Computed values

crystal  space group  case  method  remark  result  experiment
TeO3  R-3c  -  WC  -  theoretical lowest direct bandgap 1.549 eV  -
tetragonal Be4CsP3  P4/mmm, No. 123  -  hybrid DFT (HSE06)  -  theoretical lowest direct bandgap 1.610 eV  -
cubic NbAlBa2O6  Fm-3m, No. 225  -1.2% uniaxial deformation along [111]  rMS-RPBEl  -  theoretical lowest direct bandgap 3.195 eV  -
orthorhombic CoAsS  Pmn21, No. 31  [010]–[001] shear strain: +2.4%  hybrid DFT (HSE06)  -  theoretical lowest direct bandgap 1.748 eV  -
rhombohedral BiMgCaI  R-3m, No. 166  -  evGW0@r2SCAN  -  theoretical lowest direct bandgap 2.670 eV  -
cubic ordered MgTe0.25Se0.75  Pm-3m, No. 221  (111) in-plane biaxial strain of -2%  HISS  -  theoretical lowest direct bandgap 2.356 eV; energy difference ΔE with respect to the unstrained lattice 7.738 meV per atom; mean in-plane normal stress in the tension-positive convention -2.922 GPa  -
tetragonal MgO  I4/m, No. 87  -  DFT (PBEsol)  -  theoretical lowest direct bandgap 3.382 eV  MgO (magnesia, Fm-3m): band gap 7.8 eV
orthorhombic ordered PbSe0.6Te0.4  Immm, No. 71  -  WC  -  theoretical lowest direct bandgap 0.348 eV  -
trigonal GaB2P3  P3m1, No. 156  (0001) in-plane biaxial strain of -0.8%  hybrid DFT (HSE06)  -  theoretical lowest direct bandgap 2.123 eV; energy difference ΔE with respect to the unstrained lattice 1.865 meV per atom; mean in-plane normal stress in the tension-positive convention -2.564 GPa  -
orthorhombic Au2RbPSe4  I222, No. 23  -  HISS+SOC  -  theoretical lowest direct bandgap 2.429 eV; directionally averaged hole effective mass (harmonic mean) 0.604 m₀; isotropic shear modulus μ (Hill approximation) 6.03 GPa; modulus of elasticity (Hill average) 15.96 GPa; Poisson's ratio (Voigt–Reuss–Hill average) 0.324; vL (polycrystal) 2.017 km/s  -
galena (PbS)  Fm-3m, No. 225  +2% equibiaxial strain in (111), other strain components zero  DFT (LDA)  doubtful: the gap is so narrow that the bands may be crossed or inverted  theoretical lowest direct bandgap 0.183 eV  unstrained PbS (rocksalt, Fm-3m): smallest direct gap 0.41 eV (300 K)
wurtzite ZnS  -  (10-10) in-plane biaxial strain of +2%  hybrid DFT (HSE06)  -  theoretical lowest direct bandgap 3.044 eV  unstrained ZnS (2H, P63mc): band gap 3.91 eV (2 K, gap at Gamma)
trigonal Hf5S3Se5Te2  P3m1, No. 156  (0001) in-plane biaxial strain of +3%  HISS  -  theoretical lowest direct bandgap 1.161 eV  -
tetragonal Zn3SSe2  I-4m2, No. 119  (001) in-plane biaxial strain of +0.8%  B3LYP  -  theoretical lowest direct bandgap 2.869 eV  -
ZrSn2S2Se4  P3m1  -  TASK  -  theoretical lowest direct bandgap 1.628 eV  -
AlB3As4  R3m  at 10 GPa  HSE12  doubtful  theoretical lowest direct bandgap 2.096 eV  -
tetragonal PbO  -  +1.6% uniaxial deformation along [100]  r2SCAN+SOC  -  theoretical lowest direct bandgap 2.576 eV  unstrained PbO (P4/nmm): smallest direct gap 2.84 eV (300 K, optical absorption)
α-SrSiO3  C2/c  +0.8% biaxial strain in the (100) plane  OFR2  -  theoretical lowest direct bandgap 4.699 eV  -
monoclinic ordered GeS0.75Te0.25  C2/m, No. 12  -  HSE03  -  theoretical lowest direct bandgap 0.376 eV  -
triclinic Hg4Pb2Se3S3  P1, No. 1  -  hybrid DFT (HSE06)  -  theoretical lowest direct bandgap 2.041 eV  -
orthorhombic CaSr2BaSe4  Cmmm, No. 65  -  hybrid DFT (HSE06)  -  theoretical lowest direct bandgap 2.917 eV  -
tetragonal ordered Mg0.6Zn0.4Se  I-4m2, No. 119  +1% uniaxial deformation along [110]  DFT (r2SCAN)  -  theoretical lowest direct bandgap 2.523 eV  -
Na2GeN2  I4/mmm  -0.75% biaxial strain in the (100) plane  DFT (PBEsol)  -  theoretical lowest direct bandgap 0.589 eV  -
tetragonal Sr4Sb2O  I4mm, No. 107  +1% uniaxial deformation along [001]  MN12-SX  -  theoretical lowest direct bandgap 1.751 eV  -